Simulation summary

Mg2TiSiO6 in R3 by SevenNet-l3i5+D3(BJ) (machine-learned potential) => Hill-averaged shear modulus GH 92.96 GPa, VRH Young's modulus 239.3 GPa, elastic tensor component C11 363.1 GPa, elastic tensor component C12 162.7 GPa, elastic tensor component C13 95.57 GPa, elastic tensor component C33 283.9 GPa
FeZrN2Cl in F222 by PBEsol => largest local spin magnetic moment μ_spin 2.371 μB
alpha-WP2 by PBEsol => shortest P nearest-neighbour distance 2.191 angstrom, first-shell P bond distance (max.) 2.774 angstrom
Pd2Na in P63/mmc, No. 194, ε_biax = +2.4% in the (0001) plane by PBE => mean density of states in a window of roughly ±0.4 eV centred on EF 0.668 states/eV per atom, total energy per atom referenced to zero strain 9.736 meV atom⁻¹, average in-plane stress (σxx + σyy)/2 (tensile > 0) 3.489 GPa
NbBi in I41md, No. 109, ε_biax = -0.8% in the (001) plane by PET-MAD-S 1.6 (machine-learned potential) => wavenumber of the lowest-lying optical phonon at the Brillouin zone centre (negative if imaginary) 94.03 cm-1
FeS in F-43m, No. 216 by PBEsol => magnetization M 0.23 μB/atom
W in P63/mmc by RPBE => atomic volume 16.7 Å3/atom; vs observed: W (Im-3m): volume = 15.85 Å³/atom (diffraction)
ordered Ba0.5Ca0.5TiO3 in Amm2, No. 38 by SevenNet-l3i5+D3(BJ) (machine-learned potential) => formation energy per atom -3.18 eV/atom
BaVSe3 in P63/mmc, No. 194, spin-paired calculation by r2SCAN => mean density of states in a window of roughly ±0.2 eV centred on EF 0.687 states/eV per atom
In2BAsSb2 in Pm, No. 6 by LDA (remark: doubtful: it includes the strain energy of another functional's geometry) => formation energy per atom 0.23 eV/atom
TiCo2Al in P4/mmm, No. 123, ε_biax = +1% in the (110) plane by PBE => magnetization M 0.23 μB/atom; vs observed: unstrained TiCo2Al (Fm-3m): saturation moment per atom = 0.177 μB (at 4.2 or 5 K)
RbNiCl3 in P63/mmc, No. 194, ε_biax = -2% in the (0001) plane by PET-OMat-S (machine-learned potential) => atomic volume 24.8 Å3/atom; vs observed: unstrained RbNiCl3 (P63/mmc): volume = 24.74 Å³/atom (diffraction)
hcp Ag in P63/mmc, No. 194, ε_biax = -1.5% in the (11-20) plane by SCC-DFTB (tight binding) => mean density of states in a window of roughly ±0.2 eV centred on EF 0.351 states/eV per atom, ⟨vF⟩ 11.03 10⁵ m/s, total energy per atom referenced to zero strain 2.437 meV atom⁻¹, average in-plane stress (σxx + σyy)/2 (tensile > 0) -1.207 GPa
Pb9Si7 in Cm, on the lattice of Sn9Si7 by r2SCAN => mean density of states in a window of roughly ±0.4 eV centred on EF 0.435 states/eV per atom
Nb4AsP3 in C2 by PBEsol => length of lattice vector a 4.737 angstrom, length of lattice vector b 11.36 angstrom, cell length c 4.737 angstrom, density ρ 7.027 g/cm^3, mean nearest-neighbor separation 2.524 angstrom
ordered In1.5Ga0.5NAs in Pmm2, No. 25 by PET-MAD-S 1.6 (machine-learned potential) => atomic volume 20.0 Å3/atom